r2SCAN+rVV10 predicts that BaSnI4 (C2/m, No. 12) has a net spin moment of 0.00 Bohr magnetons per atom.

DFT-PBEsol gives (110)-oriented GaP with an overlayer of platinum and interfacial hydrogen a work of separation of 2.61 J/m^2.

DFT-r2SCAN predicts that V2Si2O9 (Pmn21) has a D_calc of 2.15 g/cm3 and an E_coh of 6.08 eV/atom.

As measured, GdNi (Cmcm) has a saturation moment per atom of 3.6 μB (orthorhombic CrB type, earlier magnetization measurement). DFT-r2SCAN predicts that GdNi (Cmcm, No. 63) has a net spin moment of 3.72 Bohr magnetons per atom.

r2SCAN-D4 predicts that the SiHFBr2 model has a lattice energy of 42.4 kJ/mol, a molar vol. of 72.8 cm³/mol and a D_calc of 2.86 g/cm3.

DFT-HSE06 gives K2AgSbCl6 (P2_1/c, No. 14) a calculated smallest direct gap of 3.37 eV.

DFT-r2SCAN gives Hf2Te (P4/nmm, No. 129) a calculated band gap of 0.00 eV.

DFT-HSE06 predicts that lanthanum sulfide iodide (Pbca, No. 61) has a calculated smallest direct gap of 3.10 eV.

PBE segregation energy in McLean's isotherm gives 0.185% In-doped Cu with 57 nm grains and Σ5(310) GBs a solute content of the grain interiors of 0.000 at%.

VASP (r2SCAN) predicts that Mg-doped GaP (4×10¹⁴ cm⁻³) under +0.43% strain (remark: the next with an even envelope) has a ΔE to the next level of 24.8 meV.

r2SCAN+rVV10 gives LiMgVO4 (Cmcm, No. 63) a D_calc of 3.27 g/cm3, a ΔE vs. competing phases of -5 meV per atom and an E_coh of 5.59 eV/atom.

DFT-r2SCAN predicts that Ru2Rh2Al3Sn2 (Cmmm, No. 65) has a mean atomic volume of 15.5 Å^3/atom.

LDA against the same mixture predicts that CaBeO2 (I-42d, No. 122) (compare: mixture) has an energy above the competing phase assemblage in the local-density approximation of 176 meV per atom.

VASP (PBEsol, Makov-Payne) gives HfO2 with a vacant 4-coordinated lattice site at Δμ(O) = −2 eV a thermal ionisation energy of the first trapped electron of 1.83 eV, a lattice relaxation energy for the first electron of 1.11 eV, an effective Hubbard U of the defect of 0.350 eV and a binding energy of 0.000 eV.

DFT-r2SCAN predicts that SmMgAu2 (Fm-3m, No. 225) has a D_calc of 11.09 g/cm3 and a total density of states (TDOS) at E_F of 0.61 per eV per atom.

DFT-PBE gives the (10-12) facet of YAuSi (P6_3mc, No. 186) a surface formation energy of 1.09 J/m^2.

r2SCAN+rVV10 predicts that TlCdAsS3 (C2/m) has a D_calc of 5.46 g/cm3, a ΔE vs. competing phases of 10 meV per atom and an E_coh of 3.13 eV/atom.

diode avalanche simulation with ionisation coefficients from HSE06-matched PBE bands and PBE phonons predicts that 1.05 µm of Al3GaAs3P, doped to 1e15 cm⁻³ has a breakdown voltage V_B of 52.1 V.

DFT-PBE gives Sr2IrAu (Fm-3m) a mean atomic volume of 25.6 Å^3/atom.

r2SCAN+rVV10 gives manganese(III) oxychloride (P2_1/m, No. 11) a largest local moment of 3.24 μB and a J_s of 0.00 T.

Our DFT code (r2SCAN) gives As in Si(001) under +4% strain exposed to Ga at Δμ_Ga = −1.1 eV a surface energy (E_surf) of 1.39 J/m^2, an averaged surface stress of 0.107 N/m, a distance to the nearest phase boundary of 0.62 eV and an energy of segregation of -1.42 eV.

DFT-r2SCAN predicts that Ba2Pd2In (C2/c, No. 15) has a D_calc of 7.08 g/cm3, a ΔE vs. competing phases of -9 meV per atom, an E_coh of 3.59 eV/atom and a total density of states (TDOS) at E_F of 0.31 per eV per atom.

DFT-r2SCAN predicts that YRh2Ge2 (I4/mmm, No. 139) has a formation energy of -0.96 eV/atom.

DFT-HSE06 predicts that double perovskite cesium sodium scandium chloride has a calculated band gap of 5.54 eV.